TiCu3 intermetallic (space group P4/mmm, No. 123) by PBEsol -> volume 12.8 Å^3/atom
B2 ZrRu by PET-OMat-S (machine-learned potential) (remark: without LO-TO splitting) -> highest-frequency Γ mode without LO–TO splitting 171 cm⁻¹
ferruccite (NaBF4), at a pressure of 3 GPa by HSE06 -> a-axis length 6.660 Å, lattice parameter b 6.023 Å, length of lattice vector c 6.677 Å, ρ_calc 2.723 g cm⁻³, ⟨dNN⟩ 1.535 Å, minimum first-shell coordination distance d_min of F 1.392 Å; vs experiment: NaBF4 (Cmcm): a = 6.842, b = 6.272, c = 6.795 Å (293 K, synchrotron powder XRD, on the paper's own axes); NaBF4 (ferruccite, Cmcm) at ambient pressure: density = 2.496 g/cm³
fluorite HfO2 by HSE06 -> softest optical mode frequency at q = 0 (negative if unstable) 248.1 cm⁻¹
GaAgP2Se5S (space group P1, No. 1) by HLE17 (remark: doubtful) -> directionally averaged hole effective mass (harmonic mean) 0.925 m_e
lead cadmium zinc selenide PbCd2ZnSe4 (space group Pm, No. 6), (001) biaxial strain, ε∥ = +2.4%, ε⊥ = 0 by DD-RSH-CAM -> calculated energy gap 1.37 eV
ordered Ba0.25Ca0.75S (space group P4/mmm, No. 123) by PBEsol -> CBM effective mass 0.42 m_e
WTa3C4 (space group Amm2) by PBEsol -> softest optical mode frequency at q = 0 (negative if unstable) 84.69 cm⁻¹
titanium copper zinc germanide TiCuZnGe (space group Pmmm, No. 47) by PET-OMAD-S (machine-learned potential) (remark: without LO-TO splitting) -> highest-frequency Γ mode without LO–TO splitting 301 cm⁻¹
In5Ga2P3Bi4 (space group R3m, No. 160) by r²SCAN -> ΔHf -0.05 eV/atom
ordered ZnSn0.5Si0.5As2 (space group I-42m, No. 121), (001) biaxial strain, ε∥ = +1.6%, ε⊥ = 0 by HSE06 -> ⟨dNN⟩ 2.454 Å, minimum first-shell coordination distance d_min of Si 2.401 Å, distance from silicon to the furthest atom in its first coordination sphere 2.401 Å
silver aluminum telluride AgAlTe2 (space group P-4m2, No. 115) by r²SCAN -> ρ_calc 5.280 g cm⁻³, ⟨dNN⟩ 2.685 Å, a-axis length 4.323 Å, length of lattice vector c 6.564 Å, ⟨d⟩ from the Al site to its 4 NNs 2.654 Å
barium silver sulfide BaAg2S2 (space group I4/mmm, No. 139) by r²SCAN -> bulk elastic modulus 59 GPa
lutetium gallium germanide LuGa2Ge2 (space group I4/mmm, No. 139) by PBEsol -> volume 19.7 Å^3/atom
CdAg2GeS2Te2 (space group Fmm2, No. 42) by PBEsol -> ΔHf -0.19 eV/atom
AgIn intermetallic (space group Pmma, No. 51) by vdW-DF3-opt1 -> ΔHf 0.00 eV/atom
PtPdEuCaGe6 (space group Amm2, No. 38) by PBEsol -> mixing energy relative to Eu2PdPtGe6 and Ca2PdPtGe6 in the Amm2 structure -0.766 meV atom⁻¹, Poisson's ratio (Voigt–Reuss–Hill average) 0.356, longitudinal wave velocity of the polycrystalline aggregate 4.052 km s⁻¹, shear sound speed (polycrystalline) 1.915 km s⁻¹, θD from elastic constants 238.0 K
delafossite CuLaO2 (space group R-3m, No. 166), +1.2% (0001) biaxial strain by r²SCAN+D3(BJ)-ATM+SOC -> calculated energy gap 2.56 eV
ZnLiPSe4 (space group I-4, No. 82) by HSE06 -> calculated energy gap 2.71 eV
molybdenum ruthenium aluminum nitride Mo4RuAlN2 (space group P-6m2, No. 187) by LDA (remark: doubtful: it includes the strain energy of another functional's geometry) -> ΔHf -0.33 eV/atom
Zn3Mg3S2Te3Se (space group Cm, No. 8), uniaxial [010] strain of +2%, laterally clamped by GAM -> calculated energy gap 1.42 eV
La3YAl8 intermetallic (space group P3m1, No. 156) by HSE06 -> calculated energy gap 0.00 eV
CoSn2 (space group I4/mcm), +3% uniaxial strain along [110] by LDA -> volume 17.6 Å^3/atom; vs experiment: unstrained CoSn2 (I4/mcm): volume = 18.42 Å³/atom (diffraction)
ordered CGe0.5Si2.5 (space group Pmm2, No. 25) by LAK -> D(E) averaged from about 0.4 eV below to about 0.4 eV above EF 0.032 states/eV per atom